First-principles data

At the HLE16 level, CaYPS in R3m shows a directional harmonic mean hole mass ⟨1/mh*⟩⁻¹ of 0.620 m₀.
According to r²SCAN, Sn2GeSi2 in R-3m has a lattice parameter along the a axis of 4.182 Å, a lattice parameter c of 51.93 Å, a density ρ of 4.640 g/cm³ and a nearest-neighbor distance averaged over all atoms of 2.499 Å.
At the HSE06 level, In3Ga2P4Sb in Cm shows a calculated electronic band gap of 1.18 eV.
At the SevenNet-l3i5 (machine-learned potential) level, Al2RhPt in I-4m2 (remark: without LO-TO splitting) shows a highest optical phonon frequency at Γ of 301 cm^-1.
At the PBEsol level, HgCa in Cmcm (using the CaZn cell parameters) (remark: without LO-TO splitting) shows a highest optical phonon frequency at Γ of 203 cm^-1.
According to rev-vdW-DF2, SiP in R3m (+3% uniaxial strain along [1-100], other dimensions held) has a nearest-neighbor distance averaged over all atoms of 2.292 Å, a smallest first-neighbour distance of silicon of 2.291 Å and a first-shell Si bond distance (max.) of 2.374 Å.
At the PBEsol level, Al3W in Pmm2 shows a mean atomic volume of 15.1 Å³ per atom.
According to HSE06, Al4SnAs2Se in I-42m has an E_f of -0.45 eV atom⁻¹.
According to HISS, CdZnMg2Se4 in Cm has a calculated electronic band gap of 3.04 eV.
According to PBEsol, Sc3S2 in R-3m (+2.4% uniaxial strain parallel to [0001]) has a mean atomic volume of 19.0 Å³ per atom.
At the DD-r2SCANH level, RbLiCd3O4 in Cm (-0.5% uniaxial strain along [010]) shows a calculated lowest direct bandgap of 2.886 eV.
At the PBEsol level, NaYSSe in Cmmm shows a mean electronic dielectric constant ε∞ of 6.508 and an orientationally averaged refractive index in the long-wavelength limit of 2.551.
At the rVV10 level, SnScSbTe4 in R3m (+2% uniaxial strain parallel to [0001]) shows a strain energy Es of 1.718 meV atom⁻¹ and a uniaxial tensile stress (negative in compression) of 0.829 GPa.
At the HSE06 level, RbKGeAs2 in Ima2 shows an average distance d_avg from K to the 10 nearest atoms of 3.656 Å.
According to LDA, ZnCd2MgSO3 in Pm (+0.8% uniaxial strain parallel to [010]) has a calculated electronic band gap of 0.38 eV.
According to AM05, CdMgS2 in P-4m2 has a calculated lowest direct bandgap of 1.960 eV.
According to r2SCAN+SOC, InPd2Pt in P4/mmm has a mean atomic volume of 16.0 Å³ per atom.
At the PET-OMat-S (machine-learned potential) level, ScCaSb in P4/nmm shows a frequency of the lowest Γ-point optical mode (negative values denote imaginary frequencies) of 81.36 cm^-1.
At the PBEsol level, GaSc3 in I4/mmm shows a lattice parameter along the a axis of 4.211 Å, a lattice parameter c of 9.162 Å, a density ρ of 4.183 g/cm³ and a nearest-neighbor distance averaged over all atoms of 2.978 Å.
According to rVV10, InGaTe2I2 in P1 has a density ρ of 5.104 g/cm³, a nearest-neighbor distance averaged over all atoms of 2.698 Å, an average distance d_avg from In to the 4 nearest atoms of 2.845 Å and an average distance d_avg from Ga to the 4 nearest atoms of 2.717 Å.
At the r2SCAN+D3(BJ) level, NaRa2O6Br in Fm-3m (on the lattice of NaRa2O6I) (remark: doubtful) shows a static dielectric constant of 13.2.
According to PBEsol, BaNa2SiS4 in I-42m has an average electron effective mass of 0.48 m₀.
At the AM05 level, nickel monoboride in Cmcm (-4.5% uniaxial strain parallel to [010]) shows a mean atomic volume of 7.7 Å³ per atom. As measured, unstrained NiB (Cmcm) has a volume of 8.02 Å³/atom (diffraction).
According to PBEsol, AgCuPS4 in I-4 (-1.5% biaxial strain in the (001) plane) has a mean atomic volume of 20.7 Å³ per atom.
At the HSEsol level, MoY6O12 in R-3 (-1.5% uniaxial strain parallel to [11-20]) shows a calculated lowest direct bandgap of 3.678 eV.
At the HSEsol level, Li4TiSnN4 in C2/m (remark: doubtful: it includes the strain energy of another functional's geometry) shows a mixing enthalpy with respect to P-3m1 Li2TiN2 and P-3m1 Li2SnN2 of 61.72 meV atom⁻¹.
At the r²SCAN level, Al5In2As6Sb in R3m ((0001) plane strained biaxially by -2.25%) shows a strain energy Es of 11.83 meV atom⁻¹ and an avg. in-plane stress (+ = tension) of -3.278 GPa.
According to r²SCAN, SnIn2CdAs4 in I-42m has a lattice parameter along the a axis of 6.127 Å, a lattice parameter c of 12.12 Å, a density ρ of 5.551 g/cm³, a nearest-neighbor distance averaged over all atoms of 2.633 Å and an average distance d_avg from In to the 4 nearest atoms of 2.648 Å.
According to r2SCAN+D3(BJ), LiVF6 in C2/m has a mean atomic volume of 12.3 Å³ per atom.
According to r²SCAN, Mg2SnSiN4 in I-42m (at 4 GPa) has a volumetric strain of -2.297 %.
At the r²SCAN level, InAl5As6 in P-31m (-2% uniaxial strain parallel to [1-100]) (remark: without LO-TO splitting) shows a highest optical phonon frequency at Γ of 351 cm^-1.
At the PBEsol level, ScSbSe3 in P21/m (remark: doubtful) shows a lattice parameter c of 10.58 Å.